First-principles data

cubic HgTi₃ (Pm-3m, No. 221) / SCAN / heat of formation: -0.20 eV atom⁻¹
LaRhGe3 (I4mm) / GGA-PBE (remark: doubtful: it includes the strain energy of another functional's geometry) / heat of formation: -0.70 eV atom⁻¹
tetragonal O₆ReW (P4/mmm, No. 123) / GGA-PBE (remark: doubtful) / heat of formation: -1.89 eV atom⁻¹
trigonal HgPbTe₃Zn (P3m1, No. 156) / GGA-PBE / heat of formation: -0.24 eV atom⁻¹
rhombohedral CCrMoN (R3m, No. 160) / AM05 (remark: doubtful: it includes the strain energy of another functional's geometry) / heat of formation: -0.24 eV atom⁻¹
tetragonal FeMnPb₂Y₂ (P-4m2, No. 115) / RPBE / heat of formation: -0.13 eV atom⁻¹
trigonal C₂Hf₂SiTa (P3m1, No. 156) / PET-OMat-S (machine-learned potential) / heat of formation: -0.81 eV atom⁻¹
rhombohedral Al₁₀CuW (R-3, No. 148) / PET-OMat-S (machine-learned potential) / heat of formation: -0.04 eV atom⁻¹
cubic FeRu₂V (Fm-3m, No. 225) / GGA-PBEsol / heat of formation: -0.06 eV atom⁻¹
monoclinic Cu₅Mg₃O₈ (Pm, No. 6) / GGA-PBE (remark: doubtful: it includes the strain energy of another functional's geometry) / heat of formation: -1.26 eV atom⁻¹
trigonal AlBNP (P3m1, No. 156) / DFT-LDA / heat of formation: -0.93 eV atom⁻¹
LiPO2 (R-3m) / GGA-PBE / heat of formation: -1.09 eV atom⁻¹
trigonal Cd₃SeTe₂ (P-3m1, No. 164) / PET-MAD-S 1.6 (machine-learned potential) / heat of formation: -0.48 eV atom⁻¹
cubic RuAl (ruthenium monoaluminide) (P2₁3, No. 198) / GGA-PBEsol / heat of formation: -0.45 eV atom⁻¹; vs measured: RuAl (Pm-3m): formation enthalpy -124 kJ/mol (give or take 0.017, by direct synthesis calorimetry)
rhombohedral BeBi₂Ge (R3m, No. 160) / GGA-PBEsol / heat of formation: 0.34 eV atom⁻¹
orthorhombic ordered In₀.₅Ga₀.₅S (I222, No. 23) / PET-MAD-S 1.6 (machine-learned potential) / heat of formation: -0.58 eV atom⁻¹
rhombohedral CuOSSb (R3m, No. 160) / r2SCAN meta-GGA (remark: doubtful: it includes the strain energy of another functional's geometry) / heat of formation: -0.57 eV atom⁻¹
InGa2AlP4 (Cm) / PET-OMAD-S (machine-learned potential) / heat of formation: -0.37 eV atom⁻¹
hexagonal VN (vanadium mononitride) (P6₃mc, No. 186) / GGA-PBE (remark: doubtful) / heat of formation: -0.83 eV atom⁻¹; vs measured: VN (Fm-3m): formation enthalpy -217.2 kJ/mol (298 K)
Y2TaNO8 (Cm) / r2SCAN meta-GGA (remark: doubtful: it includes the strain energy of another functional's geometry) / heat of formation: -2.31 eV atom⁻¹
Hf4ZrSe9Te (P3m1) / PBE+D3(BJ) / heat of formation: -1.29 eV atom⁻¹
rhombohedral HgPbS₂ (R-3m, No. 166) / r2SCAN meta-GGA (remark: doubtful) / heat of formation: -0.35 eV atom⁻¹
spinel cadmium dichromium tetraoxide / PBE+U / heat of formation: -2.14 eV atom⁻¹
monoclinic Ag₂GeS₃ (Cc, No. 9) / GGA-PBEsol (remark: doubtful: it includes the strain energy of another functional's geometry) / heat of formation: -0.21 eV atom⁻¹; vs measured: Ag2GeS3 (Cmc21): formation enthalpy -0.342 eV/atom (298 K, EMF)